Simulation summary

formula  space group  case  method  result  expt.
Ta3Nb7  C2/m  -  r2SCAN meta-GGA  a 13.64 Å; unit cell dimension b 4.666 Å; cell parameter along the c axis 5.721 Å; mass density 11.00 g/cm3; mean nearest-neighbor separation 2.847 Å; β angle of the conventional unit cell 98.30 deg  -
NdGaO3  Pnma  +2% biaxial strain in the (001) plane  GGA-PBEsol  a 5.619 Å; unit cell dimension b 7.819 Å; cell parameter along the c axis 5.305 Å; mass density 7.465 g/cm3; mean nearest-neighbor separation 2.053 Å; smallest first-neighbour distance of neodymium 2.334 Å  NdGaO3 (Pnma): a = 5.498 Å (295 K, X-ray Bond method, on the paper's own axes); unstrained NdGaO3 (orthorhombic, Pnma): density 7.57 g/cm³ (single crystal)
Mg2AgAlTe4  I-42m  -  GGA-PBEsol  a 6.358 Å; cell parameter along the c axis 12.48 Å; mass density 4.567 g/cm3; mean nearest-neighbor separation 2.683 Å  -
WNi5Al4  P4/mmm  -1.5% biaxial strain in the (001) plane  r2SCAN meta-GGA  a 2.755 Å; cell parameter along the c axis 15.61 Å; mass density 8.203 g/cm3; mean nearest-neighbor separation 2.479 Å; smallest first-neighbour distance of tungsten 2.634 Å; largest W–ligand distance in the first coordination shell 2.755 Å  -
C4Cl4S3  P-1  -0.75% biaxial strain in the (001) plane  HSE06+D3  a 7.815 Å; unit cell dimension b 8.003 Å; cell parameter along the c axis 8.813 Å; mass density 1.929 g/cm3; mean nearest-neighbor separation 1.645 Å; smallest first-neighbour distance of chlorine 1.682 Å  -
C8H26Al2N4  P-1  at 4.5 GPa  r2SCAN+D3(BJ)  a 5.602 Å; unit cell dimension b 6.315 Å; cell parameter along the c axis 8.107 Å; mass density 1.454 g/cm3; mean nearest-neighbor separation 1.174 Å; smallest first-neighbour distance of aluminum 1.571 Å  -
Hf3SSe3Te2  Cm  -  r2SCAN+D3(BJ)  a 14.26 Å; unit cell dimension b 3.805 Å; cell parameter along the c axis 9.314 Å; mass density 7.311 g/cm3; mean nearest-neighbor separation 2.660 Å; β angle of the conventional unit cell 107.8 deg  -
MoNi3  Pmmn  -1.2% biaxial strain in the (010) plane  r2SCAN meta-GGA  a 4.148 Å; unit cell dimension b 5.026 Å; cell parameter along the c axis 4.366 Å; mass density 9.928 g/cm3; mean nearest-neighbor separation 2.491 Å; smallest first-neighbour distance of nickel 2.486 Å  MoNi3 (Pmmn): a = 4.228, b = 5.064, c = 4.448 Å (diffraction, on the paper's own axes)
PtSSe  P3m1  -0.5% uniaxial strain along [11-20]  r2SCAN+D3(BJ)  a 3.635 Å; cell parameter along the c axis 20.85 Å; mass density 8.551 g/cm3; mean nearest-neighbor separation 2.442 Å; smallest first-neighbour distance of sulfur 2.404 Å; largest S–ligand distance in the first coordination shell 2.419 Å  -
Sn6Se5Te  P-3m1  -  r2SCAN meta-GGA  a 4.299 Å; cell parameter along the c axis 21.02 Å; mass density 6.094 g/cm3; mean nearest-neighbor separation 3.026 Å  -
Sc2VAlO6  R3  -  r2SCAN meta-GGA  a 5.141 Å; cell parameter along the c axis 13.54 Å; mass density 4.241 g/cm3; mean nearest-neighbor separation 1.955 Å  -
Nd2CuO4  I4/mmm  -  GGA-PBEsol  a 3.892 Å; cell parameter along the c axis 11.75 Å; mass density 7.765 g/cm3; mean nearest-neighbor separation 2.146 Å  a = 3.9, c = 12.2 Å (T' (214-T'), approximate, rounded value), density 7.3 g/cm³ (tetragonal)
TiCo7  P-6m2  -1.5% biaxial strain in the (0001) plane  GGA-PBEsol  a 4.902 Å; cell parameter along the c axis 4.054 Å; mass density 9.062 g/cm3; mean nearest-neighbor separation 2.416 Å; smallest first-neighbour distance of cobalt 2.372 Å; largest Co–ligand distance in the first coordination shell 2.530 Å  -
cubic antiperovskite Ba3SnO  -  at 2 GPa  r2SCAN meta-GGA  a 5.386 Å; mass density 5.810 g/cm3; mean nearest-neighbor separation 2.916 Å; smallest first-neighbour distance of tin 3.808 Å; largest Sn–ligand distance in the first coordination shell 3.808 Å; volume change -4.357 %  Ba3SnO (Pm-3m) at ambient pressure: a = 5.448 Å (diffraction)
Pb2CoTeO6  R-3  +3.6% uniaxial strain along [0001]  HSE06 hybrid DFT  a 5.635 Å; cell parameter along the c axis 14.23 Å; mass density 8.870 g/cm3; mean nearest-neighbor separation 2.076 Å; smallest first-neighbour distance of tellurium 1.923 Å; largest Te–ligand distance in the first coordination shell 1.923 Å  unstrained Pb2CoTeO6 (cubic, Fm-3m): density 8.994 g/cm³ (single crystal, X-ray density from cell); unstrained Pb2CoTeO6 (rhombohedral ordered double perovskite, R-3): a = 5.678 Å (295 K, hexagonal setting, X-ray powder diffraction)
Li2TeCl6  P-31m  P-31m order with 67% unlike pairs  r2SCAN+D3(BJ)  a 6.356 Å; cell parameter along the c axis 5.855 Å; mass density 2.871 g/cm3; mean nearest-neighbor separation 2.546 Å  -
Ag3AsO4  P-43n  at 6 GPa  r2SCAN meta-GGA  a 6.026 Å; mass density 7.021 g/cm3; mean nearest-neighbor separation 1.932 Å; smallest first-neighbour distance of oxygen 1.702 Å; largest O–ligand distance in the first coordination shell 1.702 Å; volume change -5.691 %  Ag3AsO4 (P-43n) at ambient pressure: density 6.657 g/cm³; Ag3AsO4 (cubic (H2_1), P-43n) at ambient pressure: a = 6.12 Å
CsAlSe2  Immm  at 8 GPa  HSE06 hybrid DFT  a 5.745 Å; unit cell dimension b 6.941 Å; cell parameter along the c axis 10.49 Å; mass density 5.047 g/cm3; mean nearest-neighbor separation 2.579 Å  -
Tb3Sc2Mn9Si7  Pm  -  GGA-PBE  a 9.684 Å; unit cell dimension b 4.040 Å; cell parameter along the c axis 9.699 Å; β angle of the conventional unit cell 119.6 deg  -
Ti2Ag  I4/mmm  -1.5% uniaxial strain along [001]  r2SCAN meta-GGA  a 2.961 Å; cell parameter along the c axis 11.67 Å; mass density 6.612 g/cm3; mean nearest-neighbor separation 2.823 Å; smallest first-neighbour distance of titanium 2.788 Å; largest Ti–ligand distance in the first coordination shell 2.961 Å  unstrained Ti2Ag (MoSi2 type (C11b), I4/mmm): a = 2.95 Å
C2H4N2O2  P21/c  at 1.5 GPa  HSE06+D3  a 3.365 Å; unit cell dimension b 6.024 Å; cell parameter along the c axis 8.686 Å; mass density 1.773 g/cm3; mean nearest-neighbor separation 1.100 Å; smallest first-neighbour distance of hydrogen 1.039 Å  C2H4N2O2 (P21/c): a = 3.493, b = 6.195, c = 8.952 Å (single crystal, 100 K, single-crystal X-ray diffraction, on the paper's own axes)
Na2SiSe3  Cmc21  +1% biaxial strain in the (001) plane  HSE06 hybrid DFT  a 13.72 Å; unit cell dimension b 8.175 Å; cell parameter along the c axis 6.046 Å; mass density 3.046 g/cm3; mean nearest-neighbor separation 2.487 Å; smallest first-neighbour distance of sodium 2.957 Å  -
CdI3  C2  -  GGA-PBEsol  a 12.81 Å; unit cell dimension b 6.689 Å; cell parameter along the c axis 9.304 Å; mass density 4.778 g/cm3; mean nearest-neighbor separation 2.807 Å; β angle of the conventional unit cell 120.7 deg  -
Cu4InGaAl2S8  Amm2  -  r2SCAN meta-GGA  a 7.538 Å; unit cell dimension b 7.530 Å; cell parameter along the c axis 10.73 Å; mass density 4.083 g/cm3; mean nearest-neighbor separation 2.290 Å; smallest first-neighbour distance of indium 2.464 Å  -